Simulation summary

1. BaSr₃Co₂Pd₂N₂ (Fmmm, no. 69): hybrid DFT (HSE06) calculated band gap E_g 0.00 eV
2. Mn3Si (Pm-3m): hybrid DFT (HSE06) calculated band gap E_g 0.00 eV [observed: Mn3Si (Fm-3m): band gap 0 eV (a metal, no gap)]
3. LuTaO4 (C2/m): hybrid DFT (HSE06) calculated band gap E_g 5.41 eV
4. PdNiSn (P4/nmm): AM05 calculated band gap E_g 0.00 eV
5. NaCaLaBr₆ (P3, no. 143), -0.75% biaxial strain in the (11-20) plane: hybrid DFT (HSE06) calculated band gap E_g 4.99 eV
6. TiNi₂Si₂ (I4/mmm, no. 139): hybrid DFT (HSE06) calculated band gap E_g 0.00 eV
7. beta-Ga₂O₃, -2% uniaxial strain along [010]: GW (G₀W₀@r²SCAN) calculated band gap E_g 4.62 eV [observed: unstrained Ga2O3 (C2/m): band gap 4.85 eV (300 K)]
8. HfZrO₄ (Pmmn, no. 59), +2.25% shear strain between [010] and [100]: DFT (r2SCAN) calculated band gap E_g 4.73 eV
9. Zr2Pt2GaAl (P-6m2): SG4 calculated band gap E_g 0.00 eV
10. wurtzite CdS (P6₃mc, no. 186): hybrid DFT (HSE06) calculated band gap E_g 2.18 eV [observed: band gap 2.4 eV (greenockite)]
11. Cd₂PbZnSTe₃ (Amm2, no. 38): mTASK calculated band gap E_g 1.12 eV
12. kesterite Cu2ZnSnSe4 (I-4), -3% uniaxial strain along [001], other dimensions held: hybrid DFT (HSE06) calculated band gap E_g 0.80 eV [observed: unstrained Cu2ZnSnSe4 (I-4): band gap 1.0 eV]